Simulation summary

## ordered Ta₀.₅Nb₀.₅AsP in Cm, monoclinic
SevenNet-0 (machine-learned potential) results
mean atomic volume: 17.5 Å3/atom

## ordered ZnSe₀.₅Te₀.₅ in P3m1, trigonal
RPBE results
mean atomic volume: 27.5 Å3/atom

## GaNbC2 in P63mc
DFT (PBEsol) results
mean atomic volume: 13.4 Å3/atom

## ordered Zr₀.₂₅Ti₀.₇₅Se₂ in P-4m2, tetragonal, +1% biaxial strain parallel to (100)
GFN1-xTB (tight binding) results
mean atomic volume: 23.4 Å3/atom

## K₄PCl in R-3m, rhombohedral
DFT (LDA) results
remark: doubtful: it relaxed to a cell whose proportions differ from the given one's by over 8%
mean atomic volume: 32.9 Å3/atom

## TaVN₂ in P-6m2, hexagonal, under 12 GPa pressure
DFT (LDA) results
mean atomic volume: 9.1 Å3/atom

## SiSeI₂ in C2/m, monoclinic
rev-vdW-DF2 results
remark: doubtful
mean atomic volume: 32.1 Å3/atom

## ZrSiTe in P4/nmm
DFT (LDA) results
mean atomic volume: 20.6 Å3/atom
observed: volume 21.66 Å³/atom (295 K, diffraction)

## SiO₂ in P4₁2₁2, tetragonal, under 4 GPa pressure
DFT (r2SCAN) results
mean atomic volume: 12.1 Å3/atom
observed: SiO2 (P41212) at ambient pressure: volume 14.11 Å³/atom (10 K, diffraction)

## BAs in Fmm2, orthorhombic
DFT (LDA) results
mean atomic volume: 18.2 Å3/atom
observed: BAs (F-43m): volume 13.63 Å³/atom (diffraction)

## W2TiMoSe8 in Pmm2, at 0.5 GPa
PBE+D3(BJ) results
mean atomic volume: 19.8 Å3/atom

## RuCoAl2 in P4/mmm, at 3 GPa
DFT (PBEsol) results
mean atomic volume: 12.1 Å3/atom

## ordered Sn₀.₅Ge₀.₅O₂ in Cmmm, orthorhombic, uniaxial strain ε = -0.75% along [010]
PET-MAD-S 1.6 (machine-learned potential) results
mean atomic volume: 10.6 Å3/atom

## VW₂Mo₃C₆ in P3m1, trigonal
DFT (r2SCAN) results
mean atomic volume: 10.2 Å3/atom

## AgLiO in P6₃/mmc, hexagonal
DFT (PBE) results
mean atomic volume: 11.7 Å3/atom

## MgCu₂O₃ in P4mm, tetragonal, under 12 GPa pressure
DFT (LDA) results
mean atomic volume: 9.0 Å3/atom
observed: MgCu2O3 (Pmmn) at ambient pressure: volume 9.94 Å³/atom (diffraction)

## ordered Hf₀.₅Zr₀.₅O₂ in P-4m2, tetragonal
DFT (r2SCAN) results
mean atomic volume: 11.2 Å3/atom

## ordered Ta₀.₂Nb₀.₈N in R-3m, rhombohedral, under 8 GPa pressure
DFT (PBEsol) results
mean atomic volume: 10.3 Å3/atom

## PbSiGe₂ in P-4m2, tetragonal
DFT (LDA) results
mean atomic volume: 25.2 Å3/atom

## Nd₂Fe₁₂Ga₅ in R-3m, rhombohedral
DFT (PBE) results
mean atomic volume: 14.4 Å3/atom

## ZrSe₂ in P-3m1, trigonal, uniaxial strain ε = -1% along [1-100]
PBE+D3(BJ) results
mean atomic volume: 24.0 Å3/atom

## CoNi₃Si₈ in C2/m, monoclinic
GFN1-xTB (tight binding) results
mean atomic volume: 14.5 Å3/atom

## CoFe in P-6m2, -1% biaxial strain in the (0001) plane
SevenNet-l3i5 (machine-learned potential) results
mean atomic volume: 10.9 Å3/atom
observed: unstrained CoFe (Pm-3m): volume 11.66 Å³/atom (diffraction)

## hP12-WB₂ in P6₃/mmc, hexagonal, under 8 GPa pressure
PET-MAD-S 1.6 (machine-learned potential) results
mean atomic volume: 8.9 Å3/atom
observed: WB2 (P63/mmc) at ambient pressure: volume 8.91 Å³/atom (diffraction)